{"formula": "InRhIrTi", "sg": "I-4m2", "xc": "PET-MAD-S 1.6 (machine-learned potential)", "C44 [GPa]": 92.66, "ν_VRH": 0.321, "polycrystalline longitudinal sound velocity [km/s]": 5.008, "aggregate shear-wave velocity VS [km/s]": 2.570, "Debye characteristic temperature from elastic data [K]": 342.9}
{"formula": "Mg3BeTe4", "sg": "P-4m2", "xc": "r2SCAN", "hole effective mass (harmonic mean over directions) [m₀]": 0.456}
{"formula": "CoRh4Si2", "sg": "R-3m", "case": "magnetic configuration: parallel", "xc": "HLE17", "largest on-site spin moment [Bohr magnetons]": 1.931}
{"formula": "HgBrI", "sg": "Cmc2_1", "case": "P = 4 GPa", "xc": "r2SCAN+D3(BJ)", "calculated lowest direct band-gap energy E_dir [eV]": 1.638, "measured": "HgBrI (alloy, Cmc21) at ambient pressure: band gap = 2.7 eV (approximate absorption edge from UV-vis diffuse reflectance)"}
{"formula": "Cd2HgZnS4", "sg": "R3m", "xc": "PBEsol", "hole effective mass (harmonic mean over directions) [m₀]": 0.220}
{"formula": "In2Ni2Rh4BC", "sg": "I4/mmm", "xc": "HSE06", "electronic DOS in a window of about ±0.2 eV centered on the Fermi energy [states/eV per atom]": 0.330}
{"formula": "Ag3Ir3Ru2", "sg": "Pmm2", "xc": "PBEsol", "theoretical density [g/cm3]": 15.57, "average nearest-neighbour interatomic distance [Å]": 2.695, "lattice parameter a [Å]": 4.427, "unit-cell parameter b [Å]": 5.471, "c-axis lattice parameter [Å]": 4.854, "average nearest-neighbor distance at the 12-coordinate Ir site [Å]": 2.743}
{"formula": "Hg2MgSeTe2", "sg": "P3m1", "case": "on the lattice of Hg2CdSeTe2", "xc": "PBEsol", "polycrystalline shear modulus in the Voigt-Reuss-Hill approximation [GPa]": 13.45, "E_Hill [GPa]": 36.13, "C11 [GPa]": 62.22, "C12 [GPa]": 31.35, "C13 [GPa]": 24.18, "C33 [GPa]": 61.45}
{"formula": "GaCdNi2Fe4", "sg": "P-4m2", "xc": "PBEsol", "formation energy [eV per atom]": 0.03}
{"formula": "InAl2As3", "sg": "Cmc2_1", "case": "ε_[001] = +0.75%, uniaxial", "xc": "HSE06", "calculated lowest direct band-gap energy E_dir [eV]": 1.928, "strain energy Es [meV per atom]": 0.560, "uniaxial normal stress (compression negative) [GPa]": 0.974}
{"formula": "AlZnCoRh", "sg": "F-43m", "xc": "RPA@r2SCAN", "remark": "doubtful: it includes the strain energy of another functional's geometry", "formation energy [eV per atom]": -0.51}
{"formula": "MgCu2-type Ni2Y", "xc": "PET-OMat-S (machine-learned potential)", "remark": "without LO-TO splitting", "highest optical phonon frequency at Γ [cm^-1]": 254}